Simulation summary

PBEsol+D3(BJ) run on barium carbonate in Pnma finished: calculated band gap = 4.22 eV
RPBE run on BaHg2P2 in I4/mmm finished: calculated band gap = 0.00 eV
SCAN run on cesium platinum carbide (Cs2PtC2) in P-3m1, +4.5% uniaxial strain along [0001], other dimensions held finished: calculated band gap = 1.75 eV
HSE06 run on Ga2AlBAs4 in P3m1 finished: calculated band gap = 0.60 eV
PW91 run on gold(I) iodide, isolated sheet finished: calculated band gap = 2.16 eV
LAK run on NbTi3Si4 in Pmmm finished: calculated band gap = 0.00 eV
PBEsol run on anti-NiAs-type niobium nitride, -0.5% biaxial strain in the (0001) plane finished: calculated band gap = 0.00 eV [observed: unstrained NbN (Fm-3m): band gap 0 eV (a metal, no gap)]
HSE06 run on Sn3Se2Te in P-3m1, -1.5% biaxial strain in the (0001) plane finished: calculated band gap = 0.00 eV
PBEsol+D3(BJ) run on ordered GaP0.25Sb0.5As0.25 in Pm, on the lattice of In4PSb2As finished: calculated band gap = 0.00 eV
PBEsol run on ordered IrGe0.25Si0.75 in Pm, on the lattice of Pt4GeSi3 finished: calculated band gap = 0.00 eV
PBE run on Pb2SnSSe2 in Immm, +1.5% uniaxial strain along [100], other dimensions held finished: calculated band gap = 0.00 eV
r2SCAN+rVV10 run on AlBAs2 in C2/m, on the lattice of AlBSb2 finished: calculated band gap = 0.00 eV
GW (G0W0 from PBE) run on GeSi3O8 in C2/m finished: calculated band gap = 6.75 eV
PBE run on Ruddlesden-Popper Ba3Zr2S7 in I4/mmm, -2.4% biaxial strain in the (001) plane finished: calculated band gap = 0.53 eV [observed: unstrained Ba3Zr2S7 (P42/mnm): band gap 1.28 eV (single crystal, 295 K, photoluminescence peak)]
HSE06 run on scandium aluminum niobium oxide (ScAlNb2O8) in Cm, on the lattice of LuAlNb2O8 finished: calculated band gap = 4.89 eV
HSE06 run on ordered In0.5Ga0.5P0.5As0.5 in R3m finished: calculated band gap = 0.45 eV
mBJ run on M'-yttrium tantalate in P2/c, +3% biaxial strain in the (100) plane finished: calculated band gap = 5.27 eV [observed: YTaO4 (P2/c): optical gap 5.1 eV (at an unstated temperature, from absorption and luminescence, on a powder)]
PBE run on ordered SnSe0.5Te0.5 in R-3m, +2.25% shear strain between [1-100] and [0001] finished: calculated band gap = 0.00 eV
MS2 run on titanium monosilicide in F-43m, at 12 GPa finished: calculated band gap = 0.00 eV [observed: TiSi (Pnma) at ambient pressure: band gap 0 eV (metallic, no gap)]
GW (G0W0 from PBE) run on Zn2SeTe in P3m1 finished: calculated band gap = 1.21 eV [observed: ZnSe0.5Te0.5 (alloy, F-43m): band gap 2.3 eV]
TPSS run on ordered Hf0.25Ti0.75Si in Pm, Pm order with 30% unlike pairs finished: calculated band gap = 0.00 eV
PBEsol run on SnBiSbS4 in I-4m2 finished: calculated band gap = 0.00 eV
B3LYP run on mercuric oxide in P63mc (remark: doubtful: the k-mesh, or the interpolation on it, may be too coarse) finished: calculated band gap = 0.47 eV [observed: HgO (Pnma): band gap 2.2 eV]
HSE06 run on indium aluminum oxide (InAlO3) in R3c, +4.5% biaxial strain in the (11-20) plane, other dimensions held finished: calculated band gap = 3.61 eV